DFT results

- PdCaGe (space group #14): r2SCAN meta-GGA DOS near E$_{F}$ (about ±0.4 eV) 0.371 states/eV per atom, VRH shear modulus G 27.74 GPa, isotropic Young's modulus in the Voigt–Reuss–Hill (VRH) scheme 72.70 GPa, ν$_{VRH}$ 0.310, longitudinal acoustic velocity (polycrystalline average) 4.136 km/s, isotropic aggregate V$_{S}$ 2.170 km/s
- Ni9BiSb2O3 (space group P-3m1), +1.2% shear strain between [0001] and [1-100]: GGA-PBEsol DOS near E$_{F}$ (about ±0.4 eV) 0.785 states/eV per atom, energy difference ΔE with respect to the unstrained lattice 0.030 meV/atom, shear stress 0.069 GPa
- spinel Ti$_{2}$MgO$_{4}$: BEEF-vdW DOS near E$_{F}$ (about ±0.4 eV) 0.534 states/eV per atom, spin polarisation near the Fermi level 57.41 %, largest atomic spin magnetic moment 0.742 μB
- SnZr$_{2}$HfTe$_{8}$ (space group #10): optB88-vdW DOS near E$_{F}$ (about ±0.4 eV) 0.365 states/eV per atom
- CoPb2 (space group Fddd), on the lattice of CoIn2: r2SCAN meta-GGA DOS near E$_{F}$ (about ±0.4 eV) 0.630 states/eV per atom
- CuV3O8 (space group C2/m), -1% biaxial strain in the (010) plane: GGA-PBEsol DOS near E$_{F}$ (about ±0.4 eV) 0.366 states/eV per atom, largest atomic spin magnetic moment 0.201 μB
- NbZrSe$_{3}$Te (space group #6), under biaxial strain of +3% in the (001) plane, other dimensions fixed: MS-PBEl DOS near E$_{F}$ (about ±0.4 eV) 0.555 states/eV per atom
- In$_{2}$AlSb$_{3}$ (space group #44), uniaxial strain ε = -2% along [100]: HSE06 hybrid DFT DOS near E$_{F}$ (about ±0.4 eV) 0.293 states/eV per atom
- PuNi3-type Ni$_{3}$Y: DFT-LDA DOS near E$_{F}$ (about ±0.4 eV) 1.032 states/eV per atom, spin polarisation near the Fermi level -4.88 %, largest atomic spin magnetic moment 0.072 μB; vs measured: ordered moment 0.057 μB (for Ni, neutron diffraction)
- Al$_{3}$Ru$_{4}$Mo (space group #65), ordering with Cmmm symmetry, 33% of pairs unlike: SCAN+rVV10 DOS near E$_{F}$ (about ±0.4 eV) 0.356 states/eV per atom
- MnLaSiN (space group #129), non-spin-polarized: HSE12 DOS near E$_{F}$ (about ±0.4 eV) 0.300 states/eV per atom
- ZrHf$_{4}$S$_{9}$Te (space group #156), (0001) in-plane biaxial strain of +1%: r2SCAN+D3(BJ) DOS near E$_{F}$ (about ±0.4 eV) 0.186 states/eV per atom, energy difference ΔE with respect to the unstrained lattice 1.985 meV/atom, ⟨σ$_{∥}$⟩ (tension positive) 1.532 GPa